According to DFT (r2SCAN), CsRbNa2Cd2O4 (C2) (-1.2% biaxial strain in the (001) plane) has a lattice constant a of 7.178 Å, a lattice constant b of 10.17 Å, a lattice constant c of 6.158 Å, a density of 4.998 g/cm³, a mean distance to the nearest neighbour of 2.391 Å and a shortest distance from Cd to its first shell of neighbours of 2.198 Å.
At the DFT (r2SCAN) level, Cu2CdGeSe2Te2 (P1) (P1 order with 67% unlike pairs) shows a lattice constant a of 5.914 Å, a lattice constant b of 5.906 Å, a lattice constant c of 7.260 Å, a density of 5.819 g/cm³ and a mean distance to the nearest neighbour of 2.485 Å.
According to r2SCAN+D3(BJ), Bi3InS6 (R3m) has a lattice constant a of 3.957 Å, a lattice constant c of 55.54 Å, a density of 6.179 g/cm³, a mean distance to the nearest neighbour of 2.717 Å, a shortest distance from In to its first shell of neighbours of 2.554 Å and a longest distance from In to its first shell of neighbours of 2.845 Å.
At the DFT (PBEsol) level, FeNi2Ga (P4/mmm) shows a lattice constant a of 3.573 Å, a lattice constant c of 3.539 Å, a density of 8.926 g/cm³ and a mean distance to the nearest neighbour of 2.515 Å.
According to DFT (r2SCAN), YCu2BiO2Se2 (Cmm2) (at 10 GPa) has a lattice constant a of 5.400 Å, a lattice constant b of 16.16 Å, a lattice constant c of 8.438 Å, a density of 8.320 g/cm³, a mean distance to the nearest neighbour of 2.339 Å and a shortest distance from Y to its first shell of neighbours of 2.234 Å.
At the DFT (r2SCAN) level, Ti4Ru6Bi2SbAs (Cm) (-1% biaxial strain in the (001) plane) shows a lattice constant a of 14.15 Å, a lattice constant b of 4.366 Å, a lattice constant c of 7.710 Å, a density of 10.00 g/cm³, a mean distance to the nearest neighbour of 2.561 Å and a shortest distance from Sb to its first shell of neighbours of 2.579 Å.
According to DFT (r2SCAN), Rh3Zn (Imm2) (+1.5% biaxial strain in the (100) plane) has a lattice constant a of 2.692 Å, a lattice constant b of 8.751 Å, a lattice constant c of 4.733 Å, a density of 11.14 g/cm³, a mean distance to the nearest neighbour of 2.655 Å and a shortest distance from Zn to its first shell of neighbours of 2.653 Å.
According to hybrid DFT (HSE06), Ba2LaTaO6 (P21/c) (+1.2% biaxial strain in the (010) plane) has a lattice constant a of 6.209 Å, a lattice constant b of 6.025 Å, a lattice constant c of 10.65 Å, a density of 7.039 g/cm³, a mean distance to the nearest neighbour of 2.187 Å and a shortest distance from La to its first shell of neighbours of 2.379 Å.
According to DFT (PBEsol), CoNiPt2 (Pmmm) (Pmmm order with 17% unlike pairs) has a lattice constant a of 2.664 Å, a lattice constant b of 3.623 Å, a lattice constant c of 16.00 Å, a density of 16.37 g/cm³ and a mean distance to the nearest neighbour of 2.610 Å.
As measured, CaMgC2O6 (R-3) has a = 4.806, c = 16.006 Å (diffraction) and a density of 2.87 g/cm³ (dolomite, from specific gravity). At the DFT (r2SCAN) level, dolomite (CaMgC2O6) shows a lattice constant a of 4.810 Å, a lattice constant c of 15.94 Å, a density of 2.877 g/cm³, a mean distance to the nearest neighbour of 1.474 Å, a shortest distance from Ca to its first shell of neighbours of 2.379 Å and a longest distance from Ca to its first shell of neighbours of 2.379 Å.
According to r2SCAN+D3(BJ), HfTa2Pt2S10 (C2/m) (at 1.5 GPa) has a lattice constant a of 12.76 Å, a lattice constant b of 3.464 Å, a lattice constant c of 13.14 Å, a density of 7.175 g/cm³, a mean distance to the nearest neighbour of 2.405 Å and a shortest distance from Ta to its first shell of neighbours of 2.401 Å.
According to r2SCAN+D3(BJ), AgS2TaO7 (Cmcm) (-0.8% biaxial strain in the (100) plane) has a lattice constant a of 10.90 Å, a lattice constant b of 7.635 Å, a lattice constant c of 7.109 Å, a density of 5.219 g/cm³, a mean distance to the nearest neighbour of 1.685 Å and a shortest distance from O to its first shell of neighbours of 1.490 Å.
Experiment gives AgInTe2 (I-42d) a = 6.42, c = 12.59 Å (chalcopyrite, 298 K) and a density of 6.12 g/cm³ (chalcopyrite, X-ray). According to DFT (r2SCAN), AgInTe2 (I-42d) has a lattice constant a of 6.516 Å, a lattice constant c of 12.84 Å, a density of 5.826 g/cm³ and a mean distance to the nearest neighbour of 2.801 Å.
At the r2SCAN+rVV10 level, Sc2SnGeSb2Te8 (Pm) shows a lattice constant a of 7.360 Å, a lattice constant b of 4.243 Å, a lattice constant c of 13.98 Å, a density of 5.969 g/cm³, a mean distance to the nearest neighbour of 2.933 Å and a β of the conventional cell of 100.1 °.
As measured, BaZrO3 (cubic perovskite, Pm-3m) has a density of 6.24 g/cm³. According to DFT (PBEsol), BaZrO3 (I4/mcm) has a lattice constant a of 5.899 Å, a lattice constant c of 8.384 Å, a density of 6.295 g/cm³, a mean distance to the nearest neighbour of 2.240 Å and a shortest distance from Zr to another atom of 2.096 Å.
According to DFT (PBEsol), Ru7RhNi2 (P3m1) has a lattice constant a of 2.669 Å, a lattice constant c of 20.84 Å, a density of 11.98 g/cm³ and a mean distance to the nearest neighbour of 2.576 Å.
When unstrained KAlSiO4 (kaliophilite) is measured, the density is 2.49 g/cm³. According to hybrid DFT (HSE06), KAlSiO4 (I-4) (-1% biaxial strain in the (001) plane) has a lattice constant a of 5.285 Å, a lattice constant c of 7.684 Å, a density of 2.447 g/cm³, a mean distance to the nearest neighbour of 1.800 Å, a shortest distance from K to its first shell of neighbours of 2.774 Å and a longest distance from K to its first shell of neighbours of 2.774 Å.
In the lab, unstrained Fe2Si (P-3m1) shows a = 3.978, c = 5.069 Å (single crystal, single-crystal X-ray diffraction). In the lab, unstrained Fe2Si (phase not stated) shows a density of 7 g/cm³. According to DFT (PBEsol), Fe2Si (P-3m1) (+1.6% uniaxial strain along [0001]) has a lattice constant a of 3.871 Å, a lattice constant c of 4.854 Å, a density of 7.371 g/cm³, a mean distance to the nearest neighbour of 2.359 Å, a shortest distance from Fe to its first shell of neighbours of 2.340 Å and a longest distance from Fe to its first shell of neighbours of 2.442 Å.
According to DFT (r2SCAN), HfZrTi2O8 (Pm) has a lattice constant a of 6.185 Å, a lattice constant b of 3.619 Å, a lattice constant c of 6.721 Å, a density of 5.971 g/cm³, a mean distance to the nearest neighbour of 1.906 Å and a β of the conventional cell of 114.2 °.
According to hybrid DFT (HSE06), MnGa2S2Se2 (P1) has a lattice constant a of 5.617 Å, a lattice constant b of 5.649 Å, a lattice constant c of 6.557 Å, a density of 4.124 g/cm³ and a mean distance to the nearest neighbour of 2.349 Å.
At the hybrid DFT (HSE06) level, AuAsO4 (C2/c) shows a lattice constant a of 7.994 Å, a lattice constant b of 6.175 Å, a lattice constant c of 7.822 Å, a density of 5.820 g/cm³, a mean distance to the nearest neighbour of 1.746 Å and a β of the conventional cell of 96.95 °.
In experiments on Ru (P63/mmc), the density is 12.2 g/cm³ (at STP). At the DFT (r2SCAN) level, face-centered cubic Ru shows a lattice constant a of 3.790 Å, a density of 12.34 g/cm³, a mean distance to the nearest neighbour of 2.680 Å and a shortest distance from Ru to another atom of 2.680 Å.
At the hybrid DFT (HSE06) level, LuAgMo2O8 (P-3m1) shows a lattice constant a of 5.922 Å, a lattice constant c of 6.674 Å, a density of 4.938 g/cm³, a mean distance to the nearest neighbour of 1.856 Å, a shortest distance from Ag to its first shell of neighbours of 2.627 Å and a longest distance from Ag to its first shell of neighbours of 2.627 Å.
According to r2SCAN+D3(BJ), C12H10CuN12 (P-1) (-0.75% biaxial strain in the (001) plane) has a lattice constant a of 6.208 Å, a lattice constant b of 7.045 Å, a lattice constant c of 9.242 Å, a density of 1.779 g/cm³, a mean distance to the nearest neighbour of 1.168 Å and a shortest distance from H to its first shell of neighbours of 1.009 Å.
In experiments on GaSe (P63mc), a = 3.755, c = 31.99 Å (4-layer polytype, crystal structure determination). In experiments on GaSe (phase not stated), the density is 5.03 g/cm³ (298 K). At the HSE06+D3 level, 4H-GaSe shows a lattice constant a of 3.760 Å, a lattice constant c of 32.71 Å, a density of 4.932 g/cm³, a mean distance to the nearest neighbour of 2.453 Å, a shortest distance from Se to its first shell of neighbours of 2.457 Å and a longest distance from Se to its first shell of neighbours of 2.458 Å.
At the r2SCAN+rVV10 level, PtTe2O6F2 (P-3) shows a lattice constant a of 5.679 Å, a lattice constant c of 5.584 Å, a density of 6.222 g/cm³ and a mean distance to the nearest neighbour of 1.935 Å.
According to DFT (r2SCAN), La3Fe2O3P2 (I4/mmm) has a lattice constant a of 3.773 Å, a lattice constant c of 21.15 Å, a density of 7.040 g/cm³ and a mean distance to the nearest neighbour of 2.218 Å.
According to DFT (r2SCAN), Ni7GaAs2 (I4/mmm) (-1% biaxial strain in the (001) plane) has a lattice constant a of 3.597 Å, a lattice constant c of 18.92 Å, a density of 8.552 g/cm³, a mean distance to the nearest neighbour of 2.366 Å, a shortest distance from Ga to its first shell of neighbours of 2.500 Å and a longest distance from Ga to its first shell of neighbours of 2.543 Å.
According to DFT (r2SCAN), Pb2Sn2STe3 (Pmmm) has a lattice constant a of 4.475 Å, a lattice constant b of 6.343 Å, a lattice constant c of 8.960 Å, a density of 6.965 g/cm³ and a mean distance to the nearest neighbour of 3.116 Å.
At the HSE06+D3 level, C2Br6Zn (P21/c) (at 2 GPa) shows a lattice constant a of 5.771 Å, a lattice constant b of 9.034 Å, a lattice constant c of 10.65 Å, a density of 3.995 g/cm³ and a mean distance to the nearest neighbour of 1.932 Å.
Experimentally, unstrained Ti3Cu4 (tetragonal, I4/mmm) has a = 3.13, c = 19.94 Å. According to DFT (r2SCAN), Ti3Cu4 (I4/mmm) (+1.2% biaxial strain in the (001) plane) has a lattice constant a of 3.154 Å, a lattice constant c of 19.61 Å, a density of 6.775 g/cm³, a mean distance to the nearest neighbour of 2.593 Å, a shortest distance from Ti to its first shell of neighbours of 2.622 Å and a longest distance from Ti to its first shell of neighbours of 3.154 Å.
Experimentally, unstrained CaTiO3 (perovskite, Pnma) has a density of 4.01 g/cm³ (specific gravity). Experimentally, unstrained CaTiO3 (tetragonal I4/mcm) has a = 5.498, c = 7.783 Å (high-temperature phase, above 1498 K transition). At the hybrid DFT (HSE06) level, tetragonal CaTiO3 (I4/mcm) (-0.75% uniaxial strain along [110]) shows a lattice constant a of 5.339 Å, a lattice constant c of 7.763 Å, a density of 4.080 g/cm³, a mean distance to the nearest neighbour of 2.034 Å, a shortest distance from Ca to its first shell of neighbours of 2.426 Å and a longest distance from Ca to its first shell of neighbours of 2.670 Å.